Computed values

Compound & Space group & Case & Theory & Remark & Result & experiment \\
\hline
BiGeTe3 & R-3 & - & HSE06 & - & computed min. direct gap 0.83 eV & - \\
6H-RbMgH$_{3}$ & - & - & DD-r2SCANH with spin-orbit coupling & - & computed band gap E$_{g}$ 5.1 eV & - \\
Sn$_{3}$Te (tin telluride) & P4/mmm & (210) surface & r2SCAN+rVV10 & - & E$_{surf}$ 0.5 J/m^2 & - \\
LiSbO$_{3}$ & R-3 & - & r²SCAN & - & largest eigenvalue of κ$_{lat}$ (r2SCAN, phonon BTE, T = 300 K) 12.43 W m-1 K-1 & - \\
BiMnVO5 & P-1 & - & Boltzmann equation in r2SCAN+U & - & relative contribution of phonon coherences to the lattice thermal conductivity at 300 K (BTE, r2SCAN+U) 9.77 %; mode-averaged phonon linewidth normalized by frequency at 300 K in r2SCAN with a Hubbard U correction 3.0 % & - \\
Sc$_{4}$SbTe$_{4}$ & C2/m & (201) surface & r2SCAN+rVV10 & - & work function 4.2 eV & - \\
In$_{3}$Te$_{4}$ (indium telluride) & R-3m & - & r2SCAN+rVV10 & - & E$_{f}$ -0.4 eV/atom & - \\
YRh$_{2}$Si (yttrium rhodium silicide) & P6$_{3}$/mmc & - & r²SCAN & - & net spin moment 0.0 Bohr magnetons per atom & - \\
CuIn$_{5}$Se$_{4}$S$_{4}$ & P-42m & temperature: 300, mass of: S, mass: 79.0 & Boltzmann equation in r2SCAN, with S's mass set to 79 & - & directionally averaged κ$_{L}$ at 300 K from the r2SCAN phonon BTE with one element's mass altered 3.39 W m-1 K-1; maximum directional κ$_{L}$ at 300 K from the r2SCAN phonon Boltzmann transport equation with one element's mass modified 3.60 W m-1 K-1; κ$_{lat}$ along the lowest-conductivity axis (T = 300 K, BTE, r²SCAN, mass of one atomic species changed) 2.96 W m-1 K-1; κ$_{lat}$ anisotropy ratio (max/min) at 300 K from the r2SCAN phonon BTE with mass substitution on a single element 1.22; isotopically pure average lattice thermal conductivity at 300 K (r2SCAN, BTE, one element's mass changed) 3.41 W m-1 K-1; mean phonon Γ/ω at 300 K (r2SCAN BTE, atomic mass of one species altered) 1.59 % & - \\
Bi$_{2}$TiO$_{5}$ (bismuth titanium oxide) & Cmc2$_{1}$ & - & PBE0 & without LO-TO splitting & ω$_{max}$(Γ) 907 cm^-1 & - \\
anorthite (CaAl$_{2}$Si$_{2}$O$_{8}$) & P-1 & - & r2SCAN+rVV10 & - & maximum M$_{2}$ (longitudinal acoustic mode) 0.62 10⁻¹⁵ s³/kg; max. Brillouin FOM (n⁷p²/ρv) 41.2 10⁻⁹ m² s/kg; pressure dependence of the mean index of refraction d⟨n⟩/dP 2.75 10⁻³ per GPa; maximum stress-optic constant C 3.24 per TPa & - \\
Ga$_{4}$Bi$_{3}$As (gallium bismuth arsenide) & P-43m & - & r2SCAN+rVV10 & - & photon-energy span of the hyperbolic band 0.00 eV; metric chroma (C*) 1; perceptual lightness L* 70; a* 0.00; CIE b* -1; flat-surface solar absorptance 56 % & - \\
cubic perovskite BaZrO$_{3}$ & - & - & r2SCAN+rVV10 & - & volume 15 A^3/atom & volume = 14.73 Å³/atom (diffraction) \\
NaGeBO4 & I-4 & - & r²SCAN & - & net spin moment 0.0 Bohr magnetons per atom & - \\
tetragonal BiOCl & - & - & rev-vdW-DF2 & - & density ρ 7.64 g/cc; decomposition energy ΔE$_{d}$ (compound minus competing phases) -115 meV atom⁻¹ & density = 7.72 g/cm³ (288 K) \\
Ca$_{4}$ZnO$_{5}$ (calcium zinc oxide) & I4/m & - & r²SCAN & - & volume 13 A^3/atom & - \\
TiNbC2 & R-3m & pair: Nb Ti & a learned potential & - & lowest two-atom swap energy from a machine-learned potential (MLIP-relaxed cells, no DFT relaxation) 0.00 eV; MLIP energy of the most stable alternative ordering relative to the crystal (smallest cells, or any cell if clearly below the crystal, relaxed with the MLIP but not DFT) -5 meV atom⁻¹ & - \\
Sc6Bi5Te & C2/m & - & isotropic Eliashberg theory in r2SCAN & - & isotropic Eliashberg T$_{c}$ 0.0 K & - \\
Bi2MgO4 & C2/m & - & r²SCAN & - & density ρ 7.99 g/cc; decomposition energy ΔE$_{d}$ (compound minus competing phases) 49 meV atom⁻¹; E$_{coh}$ 4.24 eV/atom & - \\
MoSi2O6 & C2/c & - & r2SCAN+U & - & computed band gap E$_{g}$ 1.4 eV & - \\
MnP-type PtGe & Pnma & (001) surface & r2SCAN+rVV10 & - & work function 4.8 eV & - \\
Ca2YO3 & Immm & - & PBEsol & - & phonon-limited resistivity along the most conductive direction at 300 K 17.73 micro-ohm cm; resistivity anisotropy ρ$_{max}$/ρ$_{min}$ 1.12; resistivity due to phonon scattering at 77 K, calculated with Ziman's formula 1.07 micro-ohm cm; phonon-limited (1/ρ)(dρ/dT) at T = 300 K 0.437 % per K; Drude relaxation time at 300 K 11.4 fs; PBEsol plasma energy 4.79 eV & - \\
Cu6Sn5 & C2/c & (010) surface & r²SCAN & - & E$_{surf}$ 0.8 J/m^2 & - \\
Y$_{3}$MgN (yttrium magnesium nitride) & Pm-3m & - & r²SCAN & - & E$_{f}$ -0.8 eV/atom & - \\
CaZr(AsO$_{4}$)$_{2}$ & I-4m2 & - & HSE06 & - & net spin moment 0.0 Bohr magnetons per atom & - \\
La$_{2}$Co$_{2}$AlC (lanthanum cobalt aluminum carbide) & Immm & - & r2SCAN, with independent particles & - & k (film, λ = 193 nm) 1.81; film n at 193 nm 1.42; film thickness required to reach an optical density of 3 at 193 nm 61 nm & - \\
BeZnSi2P4 & I-4 & - & r²SCAN & - & largest eigenvalue of κ$_{lat}$ (r2SCAN, phonon BTE, T = 300 K) 40.59 W m-1 K-1 & - \\
CsTe$_{2}$O$_{6}$ & R-3m & - & r²SCAN & - & κ$_{L}$ along a at 300 K (BTE, r2SCAN) 2.60 W m-1 K-1; b-axis κ$_{l}$ at T = 300 K obtained by solving the BTE with the r²SCAN functional 2.60 W m-1 K-1; c-axis phonon thermal conductivity κ$_{ph}$ at T = 300 K (Boltzmann transport equation, r²SCAN meta-GGA) 2.43 W m-1 K-1; phonon MFP at 50% of cumulative κ$_{L}$ at 300 K from the Boltzmann transport equation with r2SCAN 11.5 nm; direction-averaged phonon thermal conductivity of the isotopically pure crystal at 300 K from the Boltzmann transport equation with r2SCAN 2.56 W m-1 K-1; four-phonon (4ph) share of scattering among the phonons responsible for heat transport at 300 K from the Peierls–Boltzmann equation in r2SCAN 13.9 % & - \\
NiV$_{2}$Te$_{2}$O$_{10}$ & P-1 & - & r2SCAN+U & - & modulus of rigidity (G) 56 GPa; Young's modulus 133 GPa & - \\
Y$_{5}$AgTe$_{4}$ (yttrium silver telluride) & I4/m & - & r2SCAN+rVV10 & - & net spin moment 0.0 Bohr magnetons per atom & - \\
In$_4$RhNiLu$_3$ & P$\bar{6}$, #174 & - & r2SCAN+rVV10 & - & density ρ 10.19 g/cc; decomposition energy ΔE$_{d}$ (compound minus competing phases) 23 meV atom⁻¹; E$_{coh}$ 4.54 eV/atom; DOS(E$_{F}$) 0.43 per eV per atom & - \\
TiW2Ge6 & C222 & - & r²SCAN & - & density ρ 10.30 g/cc; decomposition energy ΔE$_{d}$ (compound minus competing phases) 132 meV atom⁻¹; E$_{coh}$ 4.90 eV/atom; DOS(E$_{F}$) 0.30 per eV per atom & - \\